Simulation summary

At the DFT-HSE06 level, Cu2SnO4 (C2/m) shows a maximum local spin moment of 0.742 Bohr magnetons.
According to DFT-PBEsol, monoclinic Cu$_{2}$Zn$_{2}$F$_{7}$ (C2/m, no. 12) has a maximum local spin moment of 0.411 Bohr magnetons.
According to DFT-HSE06, VHfS4 (I-4) (spins alternating (001) planes) has a maximum local spin moment of 1.020 Bohr magnetons.
According to vdW-DF2, tetragonal UNBr (P4/nmm, no. 129) has a maximum local spin moment of 1.984 Bohr magnetons.
According to DFT-HSE06, CsKMoOF5 (Imm2) (-2% biaxial strain in the (010) plane) has a maximum local spin moment of 0.908 Bohr magnetons, an elastic strain energy of 1.449 meV/atom and an average of the two in-plane principal stresses (tension taken as positive) of -0.318 GPa.
According to rVV10, MoBr4 (C2/m) has a maximum local spin moment of 0.755 Bohr magnetons.
According to optPBE-vdW, Y6IrO12 (R-3) (+4.5% uniaxial strain along [0001], other dimensions held) has a maximum local spin moment of 1.574 Bohr magnetons.
According to PBEsol+U, CuFeBr2I2 (P1) (+2% biaxial strain in the (001) plane) has a maximum local spin moment of 3.974 Bohr magnetons.
At the DFT-PBEsol level, CrNiSi (Pnma) (spins 90° spiral) shows a maximum local spin moment of 1.226 Bohr magnetons and a relative energy (ferromagnetic start = 0) of 50.68 meV per Cr atom.
At the HISS level, rhombohedral MgVO$_{3}$ (R$\bar{3}$, no. 148) (spins ferromagnetic) shows a maximum local spin moment of 0.825 Bohr magnetons.
At the DFT-PBEsol level, orthorhombic FeB (Pnma, no. 62) (spins up-up-down-down) shows a maximum local spin moment of 1.011 Bohr magnetons, a relative energy ΔE (FM start = 0) of 99.07 meV per Fe atom and a density of states within about 0.4 eV of the Fermi energy of 1.111 states/eV per atom. Experimentally, FeB (Pnma) has an ordered moment of 1.1 μB (for Fe, 4 K, magnetisation).
According to mBEEF, tetragonal Ta$_{2}$VO$_{6}$ (P4$_{2}$/mnm, no. 136) (remark: not the ground state) has a maximum local spin moment of 2.522 Bohr magnetons.
At the DFT-r2SCAN level, Pb2MnWO6 (C2/m) (spins up-up-down) shows a maximum local spin moment of 4.461 Bohr magnetons and an energy relative to the solution from a ferromagnetic initial guess of -13.17 meV per Mn atom.
At the LDA+U level, tetragonal ordered NpOI$_{0.25}$Br$_{0.75}$ (I4mm, no. 107) shows a maximum local spin moment of 4.021 Bohr magnetons.
At the PBEsol+U level, a 2D form of PuI$_{3}$ shows a maximum local spin moment of 5.132 Bohr magnetons.
At the DFT-HSE06 level, monoclinic Ti$_{2}$Si$_{2}$O$_{7}$ (C2/m, no. 12) (+2.25% uniaxial strain along [010], other dimensions held) (remark: doubtful: the run may have ended in a false, metastable or unconverged electronic or spin state) shows a maximum local spin moment of 0.878 Bohr magnetons.